* lanthanum manganese zinc nitride (La2MnZnN) (space group #123), neutral nitrogen vacancy (V(N)), 30-site supercell: PBEsol average DOS within approximately ±0.4 eV of the Fermi level 0.757 states/eV per atom, M_tot per cell 0.001 Bohr magnetons, maximum local spin moment 2.776 Bohr magnetons
* MnBi2Se4 (space group I41/amd): RS-DDH calculated largest Eg near the Fermi energy 1.507 eV, calculated E_LUMO − E_HOMO 1.507 eV, maximum local spin moment 4.332 Bohr magnetons [experiment: MnBi2Se4 (C2/m): ordered moment 3.45 μB (single crystal, for Mn, 4.2 K, single-crystal neutron diffraction)]
* La-Co-Sn compound La9Co2Sn3 (space group #164), neutral cobalt vacancy (V(Co)), 28-atom cell, chemical potentials of the pure elements: r²SCAN formation enthalpy 0.24 eV
* V-Co compound V8Co (space group #139), (110)-oriented surface, 18.5 Å slab: HSE06 E_vac − EF 5.04 eV
* lanthanum silver tin germanide (La3Ag4Sn2Ge2) (space group #12): r²SCAN cell parameter a 8.599 Å, b 15.47 Å, c lattice constant 4.669 Å, D_calc 7.835 g cm⁻³, average nearest-neighbor distance ⟨dNN⟩ 2.840 Å, angle between the a and c axes of the conventional cell 122.9 °
* Si2CGe(010) slab (space group #8), 5.0 Å slab: r²SCAN E_surf 1.27 J m-2
* Sr-Ag-Ga compound Sr3Ag2Ga7 (space group #12): PBEsol average DOS within approximately ±0.4 eV of the Fermi level 0.381 states/eV per atom
* Po2Bi2S (space group #166), isolated sheet, number of layers: 1: r2SCAN+D3(BJ) harmonic mean of the directional hole effective masses 0.318 m_e